Calculations on LuGaO$_3$ in R3c, No. 161 with MACE-MPA-0 (machine-learned potential) yield a volume of 12 Å³/atom. Calculations on Al$_4$Sb$_3$As in P$\bar{4}$3m, No. 215 with DFT (r2SCAN) yield a volume of 28 Å³/atom. With DFT (PBE), we obtain for ZrGe$_3$O$_8$ in P2/m, No. 10 a volume of 11 Å³/atom. Calculations on Hg$_4$Te$_3$Se in P$\bar{4}$3m, No. 215 with DFT (PBE) yield a volume of 35 Å³/atom. With DFT (PBEsol), we obtain for Al$_3$GaO$_6$ in R3, No. 146 a volume of 9 Å³/atom. With DFT (PBE), we obtain for BiMgLi$_2$ in P4/mmm, No. 123 a volume of 21 Å³/atom. With DFT (PBE), we obtain for TaNbC2 in P-6m2 a volume of 12 Å³/atom. Calculations on Si$_2$GeO$_6$ in C2, No. 5 with DFT (r2SCAN) yield a volume of 13 Å³/atom. With PET-OMAD-S (machine-learned potential), we obtain for CdAgLi$_2$ in F$\bar{4}$3m, No. 216 a volume of 17 Å³/atom. With DFT (PBEsol), we obtain for cubic perovskite SnCsF$_3$ a volume of 21 Å³/atom. Measurements on SnCsF3 (P21/c) find a volume of 22.72 Å³/atom (296 K, diffraction). With MACE-MPA-0+D3(BJ) (machine-learned potential), we obtain for NaLuO2 in I41/amd a volume of 13 Å³/atom. Calculations on TiZrO$_4$ in Pmc2$_1$, No. 26 with DFT (r2SCAN) yield a volume of 19 Å³/atom. Calculations on NbTaSc$_2$O$_8$ in Cm, No. 8 with MACE-MPA-0+D3(BJ) (machine-learned potential) yield a volume of 14 Å³/atom. Calculations on WVGe$_2$Si$_2$ in P4/mmm, No. 123 with DFT (r2SCAN) yield a volume of 14 Å³/atom. With GFN1-xTB (tight binding), we obtain for SnSiGe$_2$ in P$\bar{4}$m2, No. 115 a volume of 25 Å³/atom. With DFT (PBEsol), we obtain for α-Ta2C in P-3m1 a volume of 14 Å³/atom. Experiment gives it a volume of 13.77 Å³/atom (293 K, diffraction).